DFT results

formula & space group & case & theory & remark & result & experiment \\
\hline
cubic SnP & - & Bi on the Sn site, 1 in 16 & r2SCAN & - & density of states within about 0.4 eV of the Fermi level 0.310 states/eV per atom & - \\
MoSSe & Cm & neutral Mo vacancy defect (site 2 of 3), 27-atom cell, from the pure elements & LDA & doubtful: it includes the strain energy of another functional's geometry & formation energy 6.9 eV & - \\
Ga$_2$CdS$_4$ & C2 & - & WC & - & hole mass (harmonic mean over directions) 0.500 m_e & Ga2CdS4 (I-4): hole mass = 0.59 m_e (single crystal, 10 K, analysis of measured exciton spectra) \\
Cu$_2$Au$_3$Pd$_2$Si$_3$ & P2/m & - & PBE & - & calculated band gap 0.0 eV & - \\
delta-WN & - & (11$\bar{2}$0) slab, 9.9 Å film & PBE+rVV10L & - & density of states within about 0.2 eV of the Fermi level 0.456 states/eV per atom & - \\
wurtzite ZnTe & P6$_3$mc & - & PBEsol & - & volume 28 Å³/atom & volume = 27.59 Å³/atom (diffraction) \\
SnPtTe4 & P2/m & neutral Sn vacancy, 24-atom cell & PBE+D3(BJ) & - & density of states within about 0.4 eV of the Fermi level 0.435 states/eV per atom & - \\
TiMgO$_3$ & - & (0001) surface slab, about 9 Å thick, with Ge for the outermost Ti & HSE06 & - & electron affinity 3.2 eV & - \\
face-centered cubic Pd & - & (001) slab, 5.9 Å film & LDA & - & density of states within about 0.2 eV of the Fermi level 2.296 states/eV per atom & - \\
MoW$_2$S$_4$Se$_2$ & - & neutral Se-on-W antisite (next to 4 S and 2 Se) in a sheet, 27-atom cell & PBEsol & doubtful & ionization energy 5.2 eV & - \\
MnCdBr$_4$ & - & two-dimensional structure & WC & - & electron affinity 4.1 eV & - \\
NbScLi$_2$Na$_2$N$_4$ & Pm & - & PBEsol & doubtful & hole mass (harmonic mean over directions) 0.719 m_e & - \\
CuAl & P$\bar{6}$m2 & (11$\bar{2}$0) slab, 5.6 Å film & PBE & - & mean distance to the nearest neighbour 2.474 Å; distance between the film's outermost nuclei 4.113 Å; shortest distance between two atoms 2.461 Å & - \\
InAl5As6 & P-3m1 & Pb substituting for Al (site 2 of 3), 20% Pb & PBE & - & density of states within about 0.4 eV of the Fermi level 0.369 states/eV per atom & - \\
beta-GaS & P63/mmc & sheet, 1 layer & r2SCAN+D3(BJ) & - & electron affinity 3.6 eV & - \\
bcc Li & - & (110) slab, 12.1 Å film & PET-MAD-S 1.6 (machine-learned potential) & - & surface energy 0.5 J/m2 & - \\
Pt$_3$TiSSe$_7$ & Pm & - & PBE & - & density of states within about 0.4 eV of the Fermi level 0.223 states/eV per atom & - \\
AlIn$_2$NP$_2$ & P3m1 & - & PET-OMat-S (machine-learned potential) & - & elastic constant C44 30.98 GPa; Poisson's ratio (Hill average) 0.299; Vickers hardness (empirical estimate) 5.395 GPa; longitudinal speed of sound in a polycrystal 5.333 km/s; transverse speed of sound in a polycrystal 2.853 km/s; elastic Debye temperature 344.0 K & - \\
stishovite (SiO$_2$) & P4$_2$/mnm & (100) slab, 8.5 Å film & SevenNet-l3i5 (machine-learned potential) & - & surface energy 1.0 J/m2 & SiO2 (phase not stated): mean surface energy = 0.287 J/m² \\
epsilon-GaTe & - & two-dimensional structure, 3 layers & LDA & - & electron affinity 4.2 eV & - \\
Si$_3$Ge$_2$Sn & Imm2 & neutral Si-on-Sn antisite, 30-atom cell & PBE & - & mean outward shift of the defect site's first shell of neighbours -0.175 Å; largest shift of a host atom 0.177 Å & - \\
PtPBr & P3m1 & two-dimensional structure, 1 layer & optB88-vdW & doubtful & ionization energy 6.0 eV & - \\
orthorhombic HfCaO$_3$ & - & - & LDA & - & volume 12 Å³/atom & - \\
AlZrC$_2$ & P4/mmm & (110) slab, 4.6 Å film & LDA & - & surface energy 1.4 J/m2 & - \\
AsP & - & sheet & PBE & - & electron affinity 3.9 eV & - \\
β-MoB$_2$ & - & (11$\bar{2}$0) slab, 4.5 Å film & r2SCAN & - & density of states within about 0.2 eV of the Fermi level 0.300 states/eV per atom & - \\
NbWS2Se2 & P-6m2 & Br substituting for Se, 25% Br & PBEsol & - & density of states within about 0.4 eV of the Fermi level 0.232 states/eV per atom & - \\
ScYO$_3$ & P3m1 & (11$\bar{2}$0) slab, 7.1 Å film & PBEsol & - & electron affinity 1.6 eV & - \\
ordered AlAs$_{0.75}$Sb$_{0.25}$ & Cm & neutral Al vacancy defect (site 2 of 4), under +1.2% of biaxial strain in the (10-10) plane (on the ordered crystal's own axes), 32-atom cell, from the pure elements & PBE & doubtful: it includes the strain energy of another functional's geometry & formation energy 3.3 eV & - \\
ScBa$_6$Na & P$\bar{6}$m2 & neutral Sc-on-Ba antisite (site 2 of 2), 24-atom cell, from the pure elements & PBE & - & formation energy 1.1 eV & - \\
AuAg3Cu8Sn4 & Cm & Pt substituting for Ag (next to 1 Ag, 7 Cu and 4 Sn), 1 in 6 & PBE & - & lattice constant a 11.51 Å; lattice constant b 8.921 Å; lattice constant c 5.804 Å; mean distance from the doped site to its 12 nearest neighbours 2.816 Å; change in volume per atom -0.718 % & - \\
Cu$_3$CdO$_4$ & P3m1 & neutral O vacancy defect (site 3 of 4), 32-atom cell, from the pure elements & r2SCAN & - & formation energy 1.7 eV & - \\